Formula	Space group	System	Functional	Remark	Result	observed
ordered Ge$_{0.5}$Si$_{3.5}$C	Imm2	+0.75% shear strain between [010] and [001]	r2SCAN	-	average nearest-neighbor distance 2.081 angstrom; shortest Ge–neighbor distance in the first coordination shell 2.306 angstrom; longest Ge bond length in the first coordination shell 2.325 angstrom	-
ordered W$_{0.5}$Mo$_{0.5}$STe	P$\bar{3}$m1	-	rev-vdW-DF2	-	theoretical energy gap 0.0 eV	-
A15 Ta$_{3}$Au	Pm$\bar{3}$n	-2% biaxial strain in the (111) plane	r2SCAN	-	mean atomic volume 18 Å³/atom	unstrained Ta3Au (Pm-3n): volume 17.78 Å³/atom (diffraction)
Au$_{5}$Cu$_{3}$	P4/mmm	-	LDA	-	theoretical energy gap 0.0 eV	-
iron monosilicide	Pm$\bar{3}$m	+1% biaxial strain in the (111) plane	HSE06	-	mean atomic volume 10 Å³/atom	-
TiTa$_{2}$Mo	P4$_{2}$/mmc	-	PET-MAD-S 1.6 (machine-learned potential)	-	K$_{0}$ 145 GPa	-
YInCu$_{2}$Te$_{4}$	P2/m	-	PBEsol	-	R(589 nm) 43.20 %; optical constant n at 589 nm 4.104; imaginary refractive index (589 nm) 1.688; optical constant n at 193 nm 1.318; imaginary refractive index (193 nm) 2.100	-
Ti6MoCu	Pmmm	-	LDA	-	average DOS within approximately ±0.2 eV of the Fermi level 1.310 states/eV per atom	-
Ta$_{2}$SnO$_{6}$	C2/m	-1.6% biaxial strain in the (001) plane	r2SCAN	-	electron effective mass 0.96 m_0	-
YAuZn2Ge	I4mm	-	PBEsol	without LO-TO splitting	ω$_{max}$(Γ) 231 1/cm	-
copper(I) dicyanamide	Pnma	+1% biaxial strain in the (001) plane	SevenNet-0 (machine-learned potential)	doubtful: it relaxed to a cell whose proportions differ from the given one's by over 8%	mean in-plane stress σ$_{∥}$ (positive = tensile) 0.599 GPa	-
MnAg$_{5}$	Cmmm	-	HISS	-	average DOS within approximately ±0.2 eV of the Fermi level 0.258 states/eV per atom; spin polarization near E$_{F}$ -12.77 %; largest local spin magnetic moment μ$_{spin}$ 4.745 μB	-
CuAuSn	I4/mmm	+3% biaxial strain in the (001) plane	r2SCAN	doubtful	energy difference ΔE with respect to the unstrained lattice 8.959 meV atom⁻¹	-
L10 CoPt	-	-2.25% biaxial strain in the (001) plane, other dimensions held	LDA	-	average DOS within approximately ±0.2 eV of the Fermi level 1.180 states/eV per atom; average v$_{F}$ 3.951 10⁵ m/s; spin polarization near E$_{F}$ -31.65 %; largest local spin magnetic moment μ$_{spin}$ 1.596 μB; mean in-plane stress σ$_{∥}$ (positive = tensile) -17.05 GPa	CoPt (P4/mmm): ordered moment 1.7 μB (for Co, on a powder)
barium zincate	P3$_{1}$21	+2% uniaxial strain along [0001]	r²SCANh	-	theoretical energy gap 3.6 eV	-
yttrium platinum borocarbide	I4/mmm	-1% uniaxial strain along [001]	r²SCAN+SOC	-	mean atomic volume 13 Å³/atom	-